Computed values

SmSnBi in Cmcm, orthorhombic by Meep, on r²SCAN+rVV10 => polarization extinction ratio (PER) of the wire grid at 193 nm 14.7 dB, WGP transmission T (λ = 193 nm) 31 %
Sr14Nb6O29 in P1, (102) surface by r2SCAN => surface energy γ 0.92 J m⁻²
stannite CuZn$_2$GaS$_4$ by HSE06 => static dielectric constant ε$_0$ 8.5
Sr$_2$BeO$_3$ in Cmce, orthorhombic by r2SCAN => cell volume per atom 13.3 Å^3/atom
BaMg$_{11}$Au in C2/m, monoclinic by r²SCAN, for the best-conducting or the mean polarisation => lowest plasmon energy (best-conducting or mean polarization) 10.04 eV
ZrSi$_2$O$_6$ in C2/c, monoclinic by r2SCAN => LTC in the direction of easiest heat flow at 300 K from the phonon Boltzmann equation at the r2SCAN level 12.20 W/m-K
beta-Ag$_2$Te in P2$_1$/c, monoclinic by r²SCAN+rVV10 => cell volume per atom 22.5 Å^3/atom; vs measured: volume 22.56 Å³/atom (297 K, diffraction)
Nb$_{12}$RhSn$_3$ in Pmmm, orthorhombic by r2SCAN => formation energy -0.24 eV atom⁻¹
Ag2CdSiSe3S in Pc by r2SCAN => density ρ 5.22 g/cc, energy above the convex hull of competing phases 11 meV per atom, cohesion energy 3.24 eV atom⁻¹
AgPN2 in I-42d, temperature: 300 by r²SCAN+rVV10 => LTC in the direction of easiest heat flow at 300 K from the phonon Boltzmann equation at the r2SCAN level 17.33 W/m-K, r2SCAN-BTE orientationally averaged lattice thermal conductivity at 300 K in the isotopically pure limit 17.16 W/m-K, four-phonon contribution to the total scattering rate of heat-carrying phonons at 300 K (BTE, r2SCAN) 17.0 %, Λ$_{50}$ at 300 K (phonon BTE, r2SCAN) 179.0 nm, κ$_{lat}$ along the a axis at 300 K from the phonon Boltzmann equation in r2SCAN 17.33 W/m-K, κ$_{lat}$,b (300 K, BTE, r2SCAN) 17.33 W/m-K
Lu$_2$Te$_3$ in Fddd, orthorhombic by HSEsol => cell volume per atom 32.2 Å^3/atom
Rb$_2$CdO$_2$ in Pbcn, orthorhombic by r2SCAN => LTC in the direction of easiest heat flow at 300 K from the phonon Boltzmann equation at the r2SCAN level 1.59 W/m-K
RbNa$_3$Ag$_8$ in R3m, rhombohedral by linear response in r²SCAN => r2SCAN electron-phonon coupling constant λ including any spin-orbit correction 0.26
CaCdGe$_2$As$_4$ in I$\bar{4}$, tetragonal by r2SCAN => bulk elastic modulus 49 GPa
chalcopyrite CaGeN$_2$ by strained cells' stresses (r²SCAN) => input longitudinal modulus for the AMSET calculation 199 GPa
Li$_2$Cr(CO$_3$)(PO$_4$) in P2$_1$, monoclinic by r²SCAN+U (remark: without scattering by spins) => r2SCAN+U phonon thermal conductivity in the a direction at 300 K from Boltzmann transport theory 2.80 W/m-K, r2SCAN+U phonon thermal conductivity in the b direction at 300 K from the Boltzmann transport equation 3.13 W/m-K, phonon thermal conductivity in the c direction at 300 K from the BTE with r2SCAN+U force constants 2.36 W/m-K, lattice thermal conductivity along the most conductive direction at 300 K (BTE, r2SCAN+U) 3.13 W/m-K, orientation-averaged κ$_{ph}$ at 300 K with all elements monoisotopic (Boltzmann transport, r2SCAN with a Hubbard U correction) 2.77 W/m-K
Ba$_2$Bi$_3$(100) surface in Immm, orthorhombic by r²SCAN+rVV10 => surface energy γ 0.58 J m⁻²
CaAl$_2$O$_4$ in P2$_1$, monoclinic, temperature: 300 by Boltzmann equation in r²SCAN => lattice thermal conductivity along the least conductive direction at 300 K (r2SCAN) 2.47 W/m-K, lattice thermal conductivity anisotropy ratio κ$_{max}$/κ$_{min}$ at 300 K (BTE, r2SCAN) 1.22, mean ratio of phonon line width to phonon frequency at 300 K (DFT-BTE, r2SCAN) 2.49 %, r2SCAN BTE coherent share of κ$_{lat}$ at 300 K 25.99 %
Mg2B2O5 in P-1, (10-2) surface by r2SCAN => surface energy γ 0.60 J m⁻²
Cr$_2$AlC MAX phase(20$\bar{2}$3) surface, no spin by PBEsol => surface energy γ 2.59 J m⁻²
Mg(SH)I in P6$_3$mc, hexagonal by at 0 K, r²SCAN+rVV10 => largest clamped electro-optic coefficient 3.85 pm/V, maximum clamped electro-optic figure of merit n³r 27.0 pm/V, constant-strain n³r normalised by the permittivity along the field for the most favourable direction 5.47 pm/V
AcAgSe$_2$ in P2$_1$/c, monoclinic, gap: own, wavelength: 1310, height: 262 by MPB, on r²SCAN => minimum pitch between two waveguides at 1310 nm 1106 nm
Ca$_5$Ga$_2$Sb$_6$ in Pbam, orthorhombic by r²SCAN+rVV10 => bulk elastic modulus 44 GPa; vs measured: bulk modulus 40.9 GPa (speed of sound)
LiCuV₂O₆ in R3, temperature: 300 by r²SCAN+U => lattice thermal conductivity along the most conductive direction at 300 K (BTE, r2SCAN+U) 4.02 W/m-K, orientation-averaged κ$_{ph}$ at 300 K with all elements monoisotopic (Boltzmann transport, r2SCAN with a Hubbard U correction) 3.47 W/m-K, four-phonon contribution to the total scattering rate of heat-carrying phonons at 300 K (BTE, r2SCAN+U) 14.0 %, Λ$_{50}$ (r2SCAN+U phonon BTE, 300 K) 21.0 nm, r2SCAN+U phonon thermal conductivity in the a direction at 300 K from Boltzmann transport theory 4.02 W/m-K, r2SCAN+U phonon thermal conductivity in the b direction at 300 K from the Boltzmann transport equation 4.02 W/m-K
Sr$_2$Ag$_5$Zn$_5$ in Pmmm, orthorhombic by linear response in r²SCAN => λ$_{ep}$ 0.50
TiV$_3$B$_8$ in P6/mmm, hexagonal by r²SCAN, quasi-harmonic to first order => mean linear thermal expansion coefficient at 300 K from r2SCAN 5.6 ppm/K, average linear thermal expansion coefficient from 300 to 1000 K calculated with r2SCAN 7.78 ppm/K, r2SCAN-calculated mean Grüneisen constant at 300 K 1.47, r2SCAN thermal pressure coefficient at 300 K 4.62 MPa/K
MgHgS$_2$ in P$\bar{4}$m2, tetragonal by r2SCAN => cell volume per atom 24.2 Å^3/atom
Mg$_2$NbN$_3$ in C2/c, monoclinic by r2SCAN => electron band mass 0.67 m0
In$_2$HfS$_3$ in P2$_1$/m, monoclinic by rev-vdW-DF2 => magnetization M 0.00 μB per atom
Zn3BeS4 in I-42m, temperature: 300 by r²SCAN+rVV10 => phonon thermal conductivity along the c axis at 300 K from r2SCAN Boltzmann transport calculations 19.74 W/m-K
Ni$_6$ZnSn in P$\bar{6}$m2, hexagonal by r2SCAN => hyperbolic bandwidth 0.00 eV, CIELAB chroma 5, lightness L* 83, CIELAB red–green component 0.00, b* value 5, minimum plasma energy over polarizations 1.85 eV
LiLa$_5$Si$_4$ON$_{10}$ in P1, triclinic by r2SCAN => calculated bandgap energy 2.73 eV